We ran PET-OMAD-S (machine-learned potential) on Cl2 Cs1 Rb1 [P4/mmm, no. 123] and found that its atomic volume is 38 Å3/atom.
We ran r2SCAN on CsCl-type ZrRu and found that its atomic volume is 17 Å3/atom. In experiments on it, the volume is 17.16 Å³/atom (diffraction).
When hcp Mg [P63/mmc] is calculated with PET-OMAD-S (machine-learned potential), the atomic volume is 22 Å3/atom. In the lab, it shows a volume of 23.79 Å³/atom (diffraction).
We ran PET-OMat-S (machine-learned potential) on Ag2 Co1 Cu1 [Fm-3m, no. 225] and found that its atomic volume is 15 Å3/atom.
When hcp Li [P63/mmc] is calculated with vdW-DF2, the atomic volume is 20 Å3/atom. As measured, Li (P63/mmc) has a volume of 21.34 Å³/atom (78 K, diffraction).
We ran PET-OMAD-S (machine-learned potential) on C49 ZrSi2 and found that its atomic volume is 16 Å3/atom. When ZrSi2 (Cmcm) is measured, the volume is 16.71 Å³/atom (diffraction).
We ran PBE on B2 In1 N2 P1 [P3m1, no. 156] and found that its atomic volume is 11 Å3/atom.
When Al1 Ga1 O3 [R3m, no. 160] ((0001) in-plane biaxial strain of -0.5%) is calculated with LDA (remark: doubtful: it relaxed to a cell whose proportions differ from the given one's by over 8%), the atomic volume is 10 Å3/atom.